Simulation summary

ordered Ca3Al0.5Ga1.5As4 in P1, #1 | LDA | calculated band gap 0.6 eV
Ag1 Al1 O8 Se2 in C2/m, #12 | PBEsol (remark: doubtful: two programs disagree under PBEsol) | calculated band gap 1.4 eV
Ti4WRu3 in I4/mmm | HSEsol | calculated band gap 0.0 eV
O6 Pb1 Ra1 S1 in P312, #149 | PBEsol | calculated band gap 1.4 eV
ordered BeTe0.25Se0.75 in Amm2, #38 | HSE06 | calculated band gap 3.1 eV
La1 S2 Sc1 in P4/mmm, #123 | HISS | calculated band gap 0.0 eV
Br1 I1 Na4 O1 in I4mm, #107 | MGGAC | calculated band gap 3.4 eV
Nb4 Ni1 in Fmmm, #69, under 4 GPa | PBEsol | calculated band gap 0.0 eV
Ag4 Ge1 Zn2 in Cmmm, #65 | HSE03 | calculated band gap 0.0 eV
Cr1 P1 in I41md, #109, with the lattice vectors of VP | PBEsol+SOC | calculated band gap 0.0 eV
Pd3 Si2 in R-3m, #166, -2.4% equibiaxial strain in (0001) | MS2 | calculated band gap 0.0 eV
Al5 Ru1 in P-62m, #189 | HISS | calculated band gap 0.0 eV
ordered Sn2.5Ge0.5SiC in Cm, #8 | HSE06 | calculated band gap 0.0 eV
Br2 Cl4 Rb2 Zr1 in I4/mmm, #139, with the lattice vectors of Rb2TiCl4Br2 | AM05 | calculated band gap 3.0 eV; vs lab value: unstrained Br2 Cl4 Rb2 Zr1 (alloy, Fm-3m): optical gap = 3.78 eV (optical band gap)
Ba5 P4 in Cmce, #64, -1.5% equibiaxial strain in (001) | HSE06 | calculated band gap 1.6 eV
Al2 B6 Mg1 in P6/mmm, #191 | optB86b-vdW | calculated band gap 0.0 eV